Within r2SCAN meta-GGA, ordered YTiGe0.5Si0.5 (P4mm) is found to have a principal EFG component Vzz at the Ti site of -0.65 ×10²¹ V/m², an EFG asymmetry (Ti) of 0.84, a Ti quadrupolar coupling constant CQ (absolute value) of 3.89 MHz, a highest Ti NQR frequency of 0.770 MHz, a principal EFG component Vzz at the Ge site of 1.96 ×10²¹ V/m² and an EFG asymmetry (Ge) of 0.00.
RbCuZrS3 (Cmcm) (on the r2SCAN structure) was studied in G0W0 from PBE, where its theoretical smallest valence-to-conduction band separation at the same k-point equals 1.76 eV. Measurements on it find a band gap of 1.44 eV (diffuse reflectance).
Mn5MoV4 (P4/mmm) was studied in r2SCAN meta-GGA (remark: may be wrong, to judge by measurements), where its spin wave stiffness D equals 6480 meV Å² and its exchange stiffness constant equals 50 pJ/m.
amorphous Al0.8La0.2O1.5 on monolayer WSe2 was studied in r2SCAN meta-GGA (remark: a learned potential made the glass; this method failed its lab check), where its ρ (insulator) equals 3.713 g/cc and its ε_inf (insulator) equals 2.930.
Within r2SCAN meta-GGA, IrNi2La8 (C2/m) is found to have an Ir quadrupolar coupling constant CQ (absolute value) of 450 MHz and a highest Ir NQR frequency of 228 MHz.
Al3Ir2NiTiHf2 (Amm2) was studied in r2SCAN meta-GGA, where its principal EFG component Vzz at the Hf site equals 18.2 ×10²¹ V/m², its EFG asymmetry (Hf) equals 0.28, its Hf quadrupolar coupling constant CQ (absolute value) equals 1485 MHz and its highest Hf NQR frequency equals 316 MHz.
TiGa2InBr6 (P-1) was studied in r2SCAN+U+rVV10 shifted to the HSE06 gap, where its coefficient of direct absorption for 589 nm light equals 14 per μm and its ideal solar cell efficiency η (thickness L = 0.5 μm, direct absorption) equals 23.7 %.
Within HSE06 with spin–orbit coupling, electrons in Cs2Pb(NO3)2Cl2 (I41/amd) is found to have a thermoelectric power at 300 K and a carrier density of 1e+18 cm⁻³ of -499 μV K⁻¹, a thermoelectric power at 300 K and a carrier density of 1e+19 cm⁻³ of -300 μV K⁻¹, a thermoelectric power at 300 K and a carrier density of 1e+20 cm⁻³ of -102 μV K⁻¹ and a thermoelectric power at 300 K and a carrier density of 1e+21 cm⁻³ of -14 μV K⁻¹.
The point defect Si_V in VNaO2F2 (P2_1) (at the chemical potential limit most favorable to the defect) was studied in r2SCAN with HSE06 band edges, where its ΔEf(q = +2) with the Fermi energy at the VBM equals -0.64 eV, its ΔEf(q = 0) with the Fermi energy at the VBM equals 2.81 eV and its ΔEf(q = -1) with the Fermi energy at the VBM equals 5.58 eV.
Within r2SCAN meta-GGA, PdRh2Ba6 (P-31m) is found to have a principal EFG component Vzz at the Pd site of 0.43 ×10²¹ V/m², an EFG asymmetry (Pd) of 0.32, a Pd quadrupolar coupling constant CQ (absolute value) of 6.82 MHz and a highest Pd NQR frequency of 2.01 MHz.
The point defect O_As in ordered GaSb0.25As0.75 (P-43m) was studied in HSE06 hybrid DFT, where its transition level (1+/1-) above Ev equals 0.49 eV and its transition level (1+/1-) below Ec equals 0.37 eV.
Within r2SCAN meta-GGA, benitoite-type TlGe3TaO9 (at 300 kelvin) is found to have a 4ph percentage of the scattering rate of heat-carrying modes of 11 and a percentage contribution of tunneling to thermal conductivity of 39.
Mn2C (P-31m) was studied in r2SCAN meta-GGA, where its B/G equals 2.40, its longitudinal speed of sound equals 6.27 km s⁻¹, its speed of sound (transverse waves) equals 3.24 km s⁻¹ and its average speed of sound equals 3.63 km s⁻¹.
InCo2Hf2 (Immm) was studied in r2SCAN with spin–orbit coupling, where its Hf orbital moment for magnetization along the b axis equals -0.019 μB, its hafnium orbital moment m_orb for S ∥ c equals -0.017 μB, its cobalt orbital moment m_orb for S ∥ c equals 0.069 μB and its indium orbital moment m_orb for S ∥ c equals 0.003 μB.
Within r2SCAN meta-GGA, Zn2HgCs2H6 (P-1) is found to have a Hg quadrupolar coupling constant CQ (absolute value) of 49.3 MHz and a highest Hg NQR frequency of 26.6 MHz.
Within GW (G0W0 from r2SCAN), LaCN2F (Cmcm) is found to have a theoretical band-gap energy of 4.8 eV.
Within r2SCAN+rVV10, IrF3 (10-11) (R-3c)/AlGaN2 (010) (Pmc2_1) [wurtzite (10-10)] is found to have a work of separation of 1.53 J/m2 and an interface dipole potential of 1.51 eV.
Zn3PtNi2Hf3 (P-62m) was studied in r2SCAN meta-GGA, where its EFG asymmetry (Hf) equals 0.19.
Within r2SCAN+rVV10, GaS (0001) (P6_3/mmc)/InN (0001)A (P6_3mc) is found to have an interface dipole potential of -0.28 eV.
InHgCuTe3 (Cm) was studied in GW (G0W0 from HSE06), where its theoretical smallest valence-to-conduction band separation at the same k-point equals 0.68 eV.
AuAgY (Cmcm) was studied in r2SCAN meta-GGA, where its Au quadrupolar coupling constant CQ (absolute value) equals 181 MHz and its highest Au NQR frequency equals 93.3 MHz.
tetragonal silver indium sulfide was studied in GW (G0W0 from r2SCAN), where its theoretical smallest valence-to-conduction band separation at the same k-point equals 1.71 eV, its theoretical fundamental gap including spin–orbit effects equals 1.70 eV and its theoretical lowest direct energy gap with spin–orbit effects equals 1.70 eV. When it is measured, the band gap is 1.9 eV (chalcopyrite, 298 K, low-temperature form) and the band gap is 1.87 eV (tetragonal chalcopyrite).
RhCoFe2 (P4/mmm) was studied in r2SCAN with spin–orbit coupling, where its iron orbital moment m_orb for S ∥ c equals 0.064 μB, its cobalt orbital moment m_orb for S ∥ c equals 0.067 μB, its rhodium orbital moment m_orb for S ∥ c equals 0.062 μB, its Fe orbital moment for magnetization along the a axis equals 0.063 μB and its Rh orbital moment for magnetization along the a axis equals 0.061 μB.
Within r2SCAN+rVV10, Na3Ce3US8 (R-3m) is found to have a theoretical band-gap energy of 0.3 eV.